First-principles data

hexagonal Au2Sc (P6/mmm), at 3 GPa; vdW-DF-cx (remark: without LO-TO splitting); highest-frequency Γ mode without LO–TO splitting 176 cm-1
trigonal C2PtRb2 (P-3m1); LDA (remark: without LO-TO splitting); highest-frequency Γ mode without LO–TO splitting 1812 cm-1; vs experimental value: highest zone-centre phonon = 1833 cm⁻¹ (powder, Raman)
orthorhombic AsBInP (Pmn21); PBEsol (remark: without LO-TO splitting); highest-frequency Γ mode without LO–TO splitting 683 cm-1
rhombohedral AlAu2Li4Pb (R3m); PET-OMAD-S (machine-learned potential) (remark: without LO-TO splitting); highest-frequency Γ mode without LO–TO splitting 377 cm-1
wurtzite CdTe (P63mc); PET-OMat-S+D3(BJ) (machine-learned potential) (remark: without LO-TO splitting); highest-frequency Γ mode without LO–TO splitting 148 cm-1; vs experimental value: CdTe (F-43m): highest zone-centre phonon = 141 cm⁻¹ (Raman scattering)
GeP, sheet, +2.25% biaxial strain in its plane; LDA (remark: without LO-TO splitting); highest-frequency Γ mode without LO–TO splitting 367 cm-1
B2NP, ultrathin sheet; GFN1-xTB (tight binding) (remark: without LO-TO splitting); highest-frequency Γ mode without LO–TO splitting 1177 cm-1
hexagonal ordered Sn0.5Ge0.5 (P63mc), -0.8% uniaxial strain along [11-20]; PET-OMat-S (machine-learned potential) (remark: without LO-TO splitting); highest-frequency Γ mode without LO–TO splitting 221 cm-1